Calculations on Al$_{3}$Ga$_{3}$InAs$_{7}$ (Cm, No. 8) with PET-OMAD-S (machine-learned potential) yield a shear modulus (Hill average) of 34.04 GPa, a Young's modulus (Hill average) of 86.53 GPa, a Poisson's ratio (Hill average) of 0.271, a Vickers hardness (empirical estimate) of 5.140 GPa, a longitudinal speed of sound in a polycrystal of 4.808 km/s and a transverse speed of sound in a polycrystal of 2.695 km/s.
Calculations on Rb2PdC2 (P-3m1) (on the lattice of K2PdC2) with DFT (LDA) yield a shear modulus (Hill average) of 17.82 GPa, a Young's modulus (Hill average) of 48.48 GPa, an elastic constant C11 of 58.17 GPa, an elastic constant C12 of 43.93 GPa and an elastic constant C13 of 21.85 GPa.
In experiments on HgSe (F-43m), the shear modulus is 14.8 GPa (isotropic average of measured elastic constants), the C44 is 22 GPa (at 300 K, by pulse-echo sound-velocity measurements) and the Debye temperature is 151 K (from elastic constants, 10 MHz pulse-echo elastic constants). With DFT (LDA), we obtain for zinc-blende mercury selenide (F$\bar{4}$3m, No. 216) a shear modulus (Hill average) of 10.36 GPa, a Young's modulus (Hill average) of 29.38 GPa, an elastic constant C44 of 17.05 GPa, a transverse speed of sound in a polycrystal of 1.125 km/s and an elastic Debye temperature of 124.7 K.
With MACE-MPA-0 (machine-learned potential), we obtain for BiNbLi$_{2}$S$_{6}$ (R$\bar{3}$, No. 148) (remark: doubtful: it relaxed to a cell whose proportions differ from the given one's by over 8%) a shear modulus (Hill average) of 14.90 GPa, a Young's modulus (Hill average) of 39.36 GPa, an elastic constant C11 of 58.59 GPa, an elastic constant C12 of 23.14 GPa, an elastic constant C13 of 29.70 GPa and an elastic constant C33 of 47.68 GPa.
With DFT-PBEsol, we obtain for Sn$_{6}$S$_{5}$Se (P$\bar{3}$m1, No. 164) a shear modulus (Hill average) of 32.89 GPa, a Young's modulus (Hill average) of 83.58 GPa, an elastic constant C11 of 103.2 GPa, an elastic constant C12 of 31.50 GPa, an elastic constant C13 of 47.84 GPa and an elastic constant C33 of 85.92 GPa.
In the lab, unstrained CuTi (amorphous) shows a Young's modulus of 96.7 GPa (293 K). With PET-OMat-S (machine-learned potential), we obtain for CuTi (Pm$\bar{3}$m, No. 221) (with the lattice vectors of ScCu) a shear modulus (Hill average) of 26.66 GPa, a Young's modulus (Hill average) of 69.77 GPa, an elastic constant C11 of 78.35 GPa, an elastic constant C12 of 51.95 GPa and an elastic constant C44 of 42.54 GPa.
Calculations on AlGa$_{2}$In$_{2}$N$_{5}$ (Imm2, No. 44) with GFN1-xTB (tight binding) yield a shear modulus (Hill average) of 41.16 GPa and a Young's modulus (Hill average) of 107.1 GPa.
Calculations on ordered Cd$_{0.8}$Zn$_{0.2}$S (Imm2, No. 44) with PET-MAD-S 1.6 (machine-learned potential) yield a shear modulus (Hill average) of 18.20 GPa and a Young's modulus (Hill average) of 49.76 GPa.
With PET-OMat-S (machine-learned potential), we obtain for Ni$_{3}$PtFe$_{4}$ (I4/mmm, No. 139) a shear modulus (Hill average) of 91.81 GPa, a Young's modulus (Hill average) of 233.6 GPa, an elastic constant C11 of 325.8 GPa, an elastic constant C12 of 29.75 GPa, an elastic constant C13 of 135.6 GPa and an elastic constant C33 of 299.8 GPa.
In the lab, Bi2O2Se (I4/mmm) shows a Young's modulus of 59.9 GPa. With MACE-MPA-0 (machine-learned potential), we obtain for bismuth oxyselenide (I4/mmm, No. 139) a shear modulus (Hill average) of 18.12 GPa, a Young's modulus (Hill average) of 50.89 GPa, an elastic constant C11 of 149.2 GPa, an elastic constant C12 of 79.08 GPa, an elastic constant C13 of 54.00 GPa and an elastic constant C33 of 129.6 GPa.
Calculations on Zn$_{3}$Hg$_{3}$SeTe$_{5}$ (P3m1, No. 156) with MACE-MPA-0+D3(BJ) (machine-learned potential) yield a shear modulus (Hill average) of 14.99 GPa, a Young's modulus (Hill average) of 40.63 GPa, an elastic constant C11 of 67.17 GPa, an elastic constant C12 of 40.85 GPa, an elastic constant C13 of 30.33 GPa and an elastic constant C33 of 83.14 GPa.
With EAM (force field), we obtain for Ti2AgAl5 (P2) a shear modulus (Hill average) of 18.93 GPa, a Young's modulus (Hill average) of 52.12 GPa, a Poisson's ratio (Hill average) of 0.376, a longitudinal speed of sound in a polycrystal of 4.844 km/s, a transverse speed of sound in a polycrystal of 2.157 km/s and an elastic Debye temperature of 280.4 K.
With DFT-PBE, we obtain for AlGaPSb (Pmm2, No. 25) (with the lattice vectors of GaAlAsSb) a shear modulus (Hill average) of 34.64 GPa, a Young's modulus (Hill average) of 82.09 GPa, a Poisson's ratio (Hill average) of 0.185, a longitudinal speed of sound in a polycrystal of 4.834 km/s, a transverse speed of sound in a polycrystal of 3.005 km/s and an elastic Debye temperature of 328.7 K.
Calculations on MoAl$_{7}$ (Pm$\bar{3}$, No. 200) with PET-MAD-S 1.6 (machine-learned potential) yield a shear modulus (Hill average) of 63.27 GPa, a Young's modulus (Hill average) of 160.1 GPa, an elastic constant C11 of 255.5 GPa, an elastic constant C12 of 43.01 GPa, an elastic constant C44 of 44.10 GPa and a Poisson's ratio (Hill average) of 0.266.
Calculations on MoTaHfSi6 (P2, #3) with MACE-MPA-0 (machine-learned potential) yield a shear modulus (Hill average) of 128.1 GPa, a Young's modulus (Hill average) of 320.7 GPa, a Poisson's ratio (Hill average) of 0.252, a longitudinal speed of sound in a polycrystal of 7.021 km/s, a transverse speed of sound in a polycrystal of 4.042 km/s and an elastic Debye temperature of 545.7 K.
With PBE+D3(BJ), we obtain for ordered CdSe$_{0.5}$Te$_{0.5}$ (P3m1, No. 156) a shear modulus (Hill average) of 10.38 GPa, a Young's modulus (Hill average) of 29.01 GPa, an elastic constant C11 of 59.97 GPa, an elastic constant C12 of 42.40 GPa and an elastic constant C13 of 36.15 GPa.